PbSnO3 in Amm2
functional: GW (G₀W₀@PBEsol)
calculated bandgap energy: 2.0 eV
expt.: PbSnO3 (Fd-3m): band gap = 2.8 eV (powder, UV-vis diffuse reflectance)

Mo in Im-3m
functional: WC+SOC
calculated bandgap energy: 0.0 eV
expt.: band gap = 0 eV (a metal, no gap)

SnGeSiN4 in Pm, -3.6% biaxial strain in the (100) plane, other dimensions held
functional: HSE06@PBE
calculated bandgap energy: 3.3 eV

gallium aluminum nitride (Ga2AlN3) in P3m1, biaxial ε∥ = +2%, (0001) plane
functional: PBEsol
calculated bandgap energy: 2.1 eV
expt.: Ga2AlN3 (alloy, P63mc): band gap = 4.09 eV (film, photoluminescence peak)

titanium arsenide (TiAs) in P6_3/mmc, sheared by +4.5% between the [1-100] and [11-20] axes
functional: MS2
calculated bandgap energy: 0.0 eV

cubic Cu2Se in Fm-3m
functional: PBEsol0
remark: doubtful: the run may have ended in a false, metastable or unconverged electronic or spin state
calculated bandgap energy: 0.6 eV
expt.: band gap = 1.4 eV (cubic, indirect)

L10 FePd, alternating spin-up and spin-down (100) planes
functional: PBE
calculated bandgap energy: 0.0 eV

lead tin selenide (PbSn4Se5) in I4/mmm, biaxial ε∥ = -1.6%, (001) plane
functional: PBEsol
calculated bandgap energy: 0.0 eV

scandium indium gallium oxide (ScIn2GaO6) in P-6m2
functional: HSEsol
calculated bandgap energy: 3.1 eV

Zn4SnGeSi2N8 in P1
functional: HSE06@PBE
calculated bandgap energy: 3.2 eV

Mg2TiGeO6 in R3, biaxial ε∥ = +3.6%, (0001) plane
functional: PBEsol
calculated bandgap energy: 2.8 eV

tantalum tungsten oxide (TaWO4) in P-42_1m, under uniaxial strain of -1.5% in the [100] direction
functional: LAK
calculated bandgap energy: 0.0 eV

monoclinic InSe in C2/m, at 0.5 GPa
functional: PBE+D3(BJ)
remark: doubtful: this method may have relaxed the cell to another structure than the given one
calculated bandgap energy: 0.0 eV
expt.: InSe (phase not stated) at ambient pressure: band gap = 1.3 eV (298 K, direct, bulk)

GaAl2P2As in Imm2
functional: PBE
calculated bandgap energy: 1.5 eV

2H-CuInO2
functional: GW (G₀W₀@PBE)
calculated bandgap energy: 1.5 eV

rock-salt LiF, 20 GPa
functional: HSE06@PBE
calculated bandgap energy: 13.5 eV
expt.: LiF (Fm-3m) at ambient pressure: band gap = 13.6 eV (direct, at zone centre)

Hf2ZrTaO8 in Pmm2, +1% biaxial strain in the (001) plane, other dimensions held
functional: PBE
calculated bandgap energy: 0.0 eV

La2S2Te in I4/mmm, 2 GPa
functional: GW (G₀W₀@PBE)
calculated bandgap energy: 1.7 eV

GeSi2 in Cm, under uniaxial strain of +1% in the [100] direction
functional: HSE06@PBE
calculated bandgap energy: 0.9 eV

wurtzite GaN, under uniaxial strain of -2% in the [1-100] direction
functional: PBEsol
calculated bandgap energy: 1.8 eV
expt.: unstrained GaN (wurtzite, P63mc): band gap = 3.4 eV (optical)

barium tin titanium oxide (Ba2SnTiO6) in Fm-3m
functional: r2SCAN
calculated bandgap energy: 3.2 eV

In4GaAs3Sb2 in Cm
functional: PBEsol
calculated bandgap energy: 0.0 eV

WZ InP, biaxial ε∥ = -1%, (0001) plane
functional: WC
calculated bandgap energy: 0.6 eV
expt.: InP (P63mc): band gap = 1.42 eV (nanostructure, 300 K, photoluminescence)

ordered WS0.25Se1.75 in Pm, sheared by +3.6% between the [010] and [001] axes
functional: GW (G₀W₀@PBE)
calculated bandgap energy: 1.1 eV